Computed values

crystal & symmetry & functional & result & lab value \\
\hline
NiSeO₄ & #63 & Boltzmann equation in r²SCAN & share of the lattice thermal conductivity that is tunnelling between modes at 300 K by the Boltzmann equation in r2SCAN 2.22 %; mean width of the phonons, as a share of their frequency, at 300 K by the Boltzmann equation in r2SCAN 1.58 % & - \\
Si2BP & I-42d & Boltzmann equation in r²SCAN & share of the lattice thermal conductivity that is tunnelling between modes at 300 K by the Boltzmann equation in r2SCAN 0.29 %; ratio of the best direction's lattice thermal conductivity to the worst's at 300 K by the Boltzmann equation in r2SCAN 1.02; lattice thermal conductivity in its worst direction at 300 K by the Boltzmann equation in r2SCAN 161.73 W/(m K); mean width of the phonons, as a share of their frequency, at 300 K by the Boltzmann equation in r2SCAN 0.19 %; mean lattice thermal conductivity at 300 K by the Boltzmann equation in r2SCAN 162.73 W/(m K); mean lattice thermal conductivity in r2SCAN at 300 K in grains of 20 nm 15.5 W/(m K) & - \\
In6MoO12 & R-3 & Boltzmann equation in r²SCAN & share of the lattice thermal conductivity that is tunnelling between modes at 300 K by the Boltzmann equation in r2SCAN 33.97 %; ratio of the best direction's lattice thermal conductivity to the worst's at 300 K by the Boltzmann equation in r2SCAN 1.22; lattice thermal conductivity in its worst direction at 300 K by the Boltzmann equation in r2SCAN 2.06 W/(m K); mean width of the phonons, as a share of their frequency, at 300 K by the Boltzmann equation in r2SCAN 5.90 %; mean lattice thermal conductivity in r2SCAN at 300 K 2.22 W/(m K) & - \\
Ag₂HgSnTe₄ & #121 & Boltzmann equation in r²SCAN+rVV10 & share of the lattice thermal conductivity that is tunnelling between modes at 300 K by the Boltzmann equation in r2SCAN 11.63 %; mean width of the phonons, as a share of their frequency, at 300 K by the Boltzmann equation in r2SCAN 6.27 % & - \\
In₂SnSe & #122 & Boltzmann equation in r²SCAN+rVV10 & share of the lattice thermal conductivity that is tunnelling between modes at 300 K by the Boltzmann equation in r2SCAN 3.00 %; mean width of the phonons, as a share of their frequency, at 300 K by the Boltzmann equation in r2SCAN 2.10 % & - \\
half-Heusler ZrCoBi & - & Boltzmann equation in r²SCAN & share of the lattice thermal conductivity that is tunnelling between modes at 300 K by the Boltzmann equation in r2SCAN 0.48 %; ratio of the best direction's lattice thermal conductivity to the worst's at 300 K by the Boltzmann equation in r2SCAN 1.00; lattice thermal conductivity in its worst direction at 300 K by the Boltzmann equation in r2SCAN 17.20 W/(m K); mean width of the phonons, as a share of their frequency, in r2SCAN at 300 K 0.5 %; mean lattice thermal conductivity in r2SCAN at 300 K 17.2 W/(m K) & thermal conductivity 16.2 W/(m K) (polycrystal, 98.1% dense, 295 K, less the electrons' part, laser flash) \\
Cu₂CdSiS₄ & #31 & Boltzmann equation in r²SCAN & share of the lattice thermal conductivity that is tunnelling between modes at 300 K by the Boltzmann equation in r2SCAN 3.34 %; ratio of the best direction's lattice thermal conductivity to the worst's at 300 K by the Boltzmann equation in r2SCAN 1.29; lattice thermal conductivity in its worst direction at 300 K by the Boltzmann equation in r2SCAN 3.36 W/(m K); mean width of the phonons, as a share of their frequency, in r2SCAN at 300 K 3.0 %; mean lattice thermal conductivity in r2SCAN at 300 K 4.01 W/(m K) & - \\
Ce₆PaO₁₂ & #148 & Boltzmann equation in r²SCAN & share of the lattice thermal conductivity that is tunnelling between modes at 300 K by the Boltzmann equation in r2SCAN 7.94 %; mean width of the phonons, as a share of their frequency, in r2SCAN at 300 K 1.9 % & - \\
Ca2V2O7 & P-1 & Boltzmann equation in r²SCAN & share of the lattice thermal conductivity that is tunnelling between modes at 300 K by the Boltzmann equation in r2SCAN 23.17 %; ratio of the best direction's lattice thermal conductivity to the worst's at 300 K by the Boltzmann equation in r2SCAN 1.58; lattice thermal conductivity in r2SCAN at 300 K in the worst direction 2.01 W/(m K); mean width of the phonons, as a share of their frequency, at 300 K by the Boltzmann equation in r2SCAN 3.34 %; mean lattice thermal conductivity at 300 K by the Boltzmann equation in r2SCAN 2.46 W/(m K) & - \\
BiZrO₄ & #2 & Boltzmann equation in r²SCAN & share of the lattice thermal conductivity that is tunnelling between modes at 300 K by the Boltzmann equation in r2SCAN 23.45 %; ratio of the best direction's lattice thermal conductivity to the worst's at 300 K by the Boltzmann equation in r2SCAN 1.18; lattice thermal conductivity in r2SCAN at 300 K in the worst direction 2.13 W/(m K); mean width of the phonons, as a share of their frequency, at 300 K by the Boltzmann equation in r2SCAN 3.16 %; mean lattice thermal conductivity at 300 K by the Boltzmann equation in r2SCAN 2.35 W/(m K) & - \\
CuBe2GaTe4 & I-42m & Boltzmann equation in r²SCAN+rVV10 & share of the lattice thermal conductivity that is tunnelling between modes at 300 K by the Boltzmann equation in r2SCAN 0.32 %; ratio of the best direction's lattice thermal conductivity to the worst's at 300 K by the Boltzmann equation in r2SCAN 1.19; lattice thermal conductivity in its worst direction at 300 K by the Boltzmann equation in r2SCAN 18.94 W/(m K); mean width of the phonons, as a share of their frequency, at 300 K by the Boltzmann equation in r2SCAN 0.64 %; mean lattice thermal conductivity at 300 K by the Boltzmann equation in r2SCAN 21.37 W/(m K) & - \\
MgGeTeO₆ & #163 & Boltzmann equation in r²SCAN & share of the lattice thermal conductivity that is tunnelling between modes at 300 K by the Boltzmann equation in r2SCAN 3.25 %; ratio of the best direction's lattice thermal conductivity to the worst's at 300 K by the Boltzmann equation in r2SCAN 2.31; lattice thermal conductivity in its worst direction at 300 K by the Boltzmann equation in r2SCAN 6.31 W/(m K); mean width of the phonons, as a share of their frequency, at 300 K by the Boltzmann equation in r2SCAN 1.18 %; mean lattice thermal conductivity in r2SCAN at 300 K 11.8 W/(m K) & - \\
LuWN₂ & #62 & Boltzmann equation in r²SCAN+rVV10 & share of the lattice thermal conductivity that is tunnelling between modes at 300 K by the Boltzmann equation in r2SCAN 0.60 %; mean width of the phonons, as a share of their frequency, at 300 K by the Boltzmann equation in r2SCAN 0.54 % & - \\
zircon-type LuAsO₄ & - & Boltzmann equation in r²SCAN & share of the lattice thermal conductivity that is tunnelling between modes at 300 K by the Boltzmann equation in r2SCAN 3.00 %; ratio of the best direction's lattice thermal conductivity to the worst's at 300 K by the Boltzmann equation in r2SCAN 1.27; lattice thermal conductivity in r2SCAN at 300 K in the worst direction 9.76 W/(m K); mean width of the phonons, as a share of their frequency, at 300 K by the Boltzmann equation in r2SCAN 1.40 %; mean lattice thermal conductivity at 300 K by the Boltzmann equation in r2SCAN 10.65 W/(m K) & - \\
Ca₂Zr₇O₁₆ & #148 & Boltzmann equation in r²SCAN & share of the lattice thermal conductivity that is tunnelling between modes at 300 K by the Boltzmann equation in r2SCAN 16.53 %; ratio of the best direction's lattice thermal conductivity to the worst's at 300 K by the Boltzmann equation in r2SCAN 1.04; lattice thermal conductivity in its worst direction at 300 K by the Boltzmann equation in r2SCAN 4.53 W/(m K); mean width of the phonons, as a share of their frequency, at 300 K by the Boltzmann equation in r2SCAN 2.81 %; mean lattice thermal conductivity at 300 K by the Boltzmann equation in r2SCAN 4.65 W/(m K); mean lattice thermal conductivity in r2SCAN at 300 K in grains of 20 nm 2.37 W/(m K) & - \\
Cd₂GeS₄ & #121 & Boltzmann equation in r²SCAN & share of the lattice thermal conductivity that is tunnelling between modes at 300 K by the Boltzmann equation in r2SCAN 1.56 %; ratio of the best direction's lattice thermal conductivity to the worst's at 300 K by the Boltzmann equation in r2SCAN 1.51; lattice thermal conductivity in its worst direction at 300 K by the Boltzmann equation in r2SCAN 3.61 W/(m K); mean width of the phonons, as a share of their frequency, at 300 K by the Boltzmann equation in r2SCAN 1.98 %; mean lattice thermal conductivity in r2SCAN at 300 K 4.23 W/(m K) & - \\
HgGaSbTe & #160 & Boltzmann equation in r²SCAN & share of the lattice thermal conductivity that is tunnelling between modes at 300 K by the Boltzmann equation in r2SCAN 3.16 %; mean width of the phonons, as a share of their frequency, at 300 K by the Boltzmann equation in r2SCAN 3.83 % & - \\
CaSc2Te4 & P2/m & Boltzmann equation in r²SCAN & share of the lattice thermal conductivity that is tunnelling between modes at 300 K by the Boltzmann equation in r2SCAN 3.60 %; ratio of the best direction's lattice thermal conductivity to the worst's at 300 K by the Boltzmann equation in r2SCAN 2.19; lattice thermal conductivity in r2SCAN at 300 K in the worst direction 2.23 W/(m K); mean width of the phonons, as a share of their frequency, at 300 K by the Boltzmann equation in r2SCAN 1.94 %; mean lattice thermal conductivity at 300 K by the Boltzmann equation in r2SCAN 3.78 W/(m K) & - \\
SrBi2Te4 & R-3m & Boltzmann equation in r²SCAN+rVV10 & share of the lattice thermal conductivity that is tunnelling between modes at 300 K by the Boltzmann equation in r2SCAN 6.00 %; ratio of the best direction's lattice thermal conductivity to the worst's at 300 K by the Boltzmann equation in r2SCAN 2.89; lattice thermal conductivity in its worst direction at 300 K by the Boltzmann equation in r2SCAN 0.81 W/(m K); mean width of the phonons, as a share of their frequency, at 300 K by the Boltzmann equation in r2SCAN 1.90 %; mean lattice thermal conductivity at 300 K by the Boltzmann equation in r2SCAN 1.84 W/(m K) & - \\
NaSi & #15 & Boltzmann equation in r²SCAN & share of the lattice thermal conductivity that is tunnelling between modes at 300 K by the Boltzmann equation in r2SCAN 45.00 %; ratio of the best direction's lattice thermal conductivity to the worst's at 300 K by the Boltzmann equation in r2SCAN 1.55; lattice thermal conductivity in its worst direction at 300 K by the Boltzmann equation in r2SCAN 0.60 W/(m K); mean width of the phonons, as a share of their frequency, in r2SCAN at 300 K 7.7 %; mean lattice thermal conductivity in r2SCAN at 300 K 0.73 W/(m K) & - \\
Th3WN6 & Cmc21 & Boltzmann equation in r²SCAN & share of the lattice thermal conductivity that is tunnelling between modes at 300 K by the Boltzmann equation in r2SCAN 5.00 %; ratio of the best direction's lattice thermal conductivity to the worst's at 300 K by the Boltzmann equation in r2SCAN 1.71; lattice thermal conductivity in its worst direction at 300 K by the Boltzmann equation in r2SCAN 3.84 W/(m K); mean width of the phonons, as a share of their frequency, at 300 K by the Boltzmann equation in r2SCAN 1.50 %; mean lattice thermal conductivity in r2SCAN at 300 K 5.15 W/(m K) & - \\
ordered CuIn₀.₅Ga₀.₅S₂ & #121 & Boltzmann equation in r²SCAN & share of the lattice thermal conductivity that is tunnelling between modes at 300 K by the Boltzmann equation in r2SCAN 1.52 %; ratio of the best direction's lattice thermal conductivity to the worst's at 300 K by the Boltzmann equation in r2SCAN 1.23; lattice thermal conductivity in its worst direction at 300 K by the Boltzmann equation in r2SCAN 7.17 W/(m K); mean width of the phonons, as a share of their frequency, at 300 K by the Boltzmann equation in r2SCAN 2.20 %; mean lattice thermal conductivity at 300 K by the Boltzmann equation in r2SCAN 8.26 W/(m K) & - \\
KSnSb & #186 & Boltzmann equation in r²SCAN+rVV10 & share of the lattice thermal conductivity that is tunnelling between modes at 300 K by the Boltzmann equation in r2SCAN 2.85 %; ratio of the best direction's lattice thermal conductivity to the worst's at 300 K by the Boltzmann equation in r2SCAN 1.72; lattice thermal conductivity in its worst direction at 300 K by the Boltzmann equation in r2SCAN 1.62 W/(m K); mean width of the phonons, as a share of their frequency, at 300 K by the Boltzmann equation in r2SCAN 2.20 %; mean lattice thermal conductivity at 300 K by the Boltzmann equation in r2SCAN 2.40 W/(m K); mean lattice thermal conductivity in r2SCAN with dispersion forces at 300 K in grains of 20 nm 0.968 W/(m K) & - \\
LaCoN3 & C2/m & Boltzmann equation in r²SCAN & share of the lattice thermal conductivity that is tunnelling between modes at 300 K by the Boltzmann equation in r2SCAN 6.47 %; ratio of the best direction's lattice thermal conductivity to the worst's at 300 K by the Boltzmann equation in r2SCAN 1.75; lattice thermal conductivity in its worst direction at 300 K by the Boltzmann equation in r2SCAN 2.29 W/(m K); mean width of the phonons, as a share of their frequency, at 300 K by the Boltzmann equation in r2SCAN 3.40 %; mean lattice thermal conductivity in r2SCAN at 300 K 2.9 W/(m K) & - \\
ordered In₀.₇₅Ga₀.₂₅P & #215 & Boltzmann equation in r²SCAN+rVV10 & share of the lattice thermal conductivity that is tunnelling between modes at 300 K by the Boltzmann equation in r2SCAN 0.39 %; ratio of the best direction's lattice thermal conductivity to the worst's at 300 K by the Boltzmann equation in r2SCAN 1.00; lattice thermal conductivity in its worst direction at 300 K by the Boltzmann equation in r2SCAN 47.47 W/(m K); mean width of the phonons, as a share of their frequency, at 300 K by the Boltzmann equation in r2SCAN 0.27 %; mean lattice thermal conductivity in r2SCAN with dispersion forces at 300 K 47.5 W/(m K) & - \\
Ca₂LaAgF₈ & #139 & Boltzmann equation in r²SCAN & share of the lattice thermal conductivity that is tunnelling between modes at 300 K by the Boltzmann equation in r2SCAN 17.00 %; ratio of the best direction's lattice thermal conductivity to the worst's at 300 K by the Boltzmann equation in r2SCAN 1.07; lattice thermal conductivity in its worst direction at 300 K by the Boltzmann equation in r2SCAN 2.71 W/(m K); mean width of the phonons, as a share of their frequency, at 300 K by the Boltzmann equation in r2SCAN 5.00 %; mean lattice thermal conductivity in r2SCAN at 300 K 2.83 W/(m K) & - \\
ZrVF₆ & #225 & Boltzmann equation in r²SCAN & share of the lattice thermal conductivity that is tunnelling between modes at 300 K by the Boltzmann equation in r2SCAN 14.00 %; mean width of the phonons, as a share of their frequency, at 300 K by the Boltzmann equation in r2SCAN 6.00 % & - \\
ZnInPS & #160 & Boltzmann equation in r²SCAN & share of the lattice thermal conductivity that is tunnelling between modes at 300 K by the Boltzmann equation in r2SCAN 0.54 %; ratio of the best direction's lattice thermal conductivity to the worst's at 300 K by the Boltzmann equation in r2SCAN 1.22; lattice thermal conductivity in its worst direction at 300 K by the Boltzmann equation in r2SCAN 12.41 W/(m K); mean width of the phonons, as a share of their frequency, at 300 K by the Boltzmann equation in r2SCAN 2.01 %; mean lattice thermal conductivity in r2SCAN at 300 K 13.3 W/(m K) & - \\
beta-Ca₃N₂ & - & Boltzmann equation in r²SCAN & share of the lattice thermal conductivity that is tunnelling between modes at 300 K by the Boltzmann equation in r2SCAN 5.40 %; ratio of the best direction's lattice thermal conductivity to the worst's at 300 K by the Boltzmann equation in r2SCAN 1.17; lattice thermal conductivity in its worst direction at 300 K by the Boltzmann equation in r2SCAN 7.05 W/(m K); mean width of the phonons, as a share of their frequency, at 300 K by the Boltzmann equation in r2SCAN 1.94 %; mean lattice thermal conductivity at 300 K by the Boltzmann equation in r2SCAN 7.46 W/(m K) & - \\
ilmenite-type MnSnO₃ & - & Boltzmann equation in r²SCAN & share of the lattice thermal conductivity that is tunnelling between modes at 300 K by the Boltzmann equation in r2SCAN 4.11 %; mean width of the phonons, as a share of their frequency, in r2SCAN at 300 K 2.1 % & - \\
IrSbSe₄ & #12 & Boltzmann equation in r²SCAN+rVV10 & share of the lattice thermal conductivity that is tunnelling between modes at 300 K by the Boltzmann equation in r2SCAN 0.36 %; ratio of the best direction's lattice thermal conductivity to the worst's at 300 K by the Boltzmann equation in r2SCAN 16.67; lattice thermal conductivity in r2SCAN with dispersion forces at 300 K in the worst direction 1.548 W/(m K); mean width of the phonons, as a share of their frequency, in r2SCAN with dispersion forces at 300 K 0.5 %; mean lattice thermal conductivity at 300 K by the Boltzmann equation in r2SCAN 16.95 W/(m K) & - \\
LaPr3Al4O12 & R32 & Boltzmann equation in r²SCAN & share of the lattice thermal conductivity that is tunnelling between modes at 300 K by the Boltzmann equation in r2SCAN 13.62 %; ratio of the lattice thermal conductivity in r2SCAN at 300 K in the best direction to that in the worst 1.38; lattice thermal conductivity in r2SCAN at 300 K in the worst direction 7.18 W/(m K); mean width of the phonons, as a share of their frequency, in r2SCAN at 300 K 2.3 %; mean lattice thermal conductivity at 300 K by the Boltzmann equation in r2SCAN 8.08 W/(m K) & - \\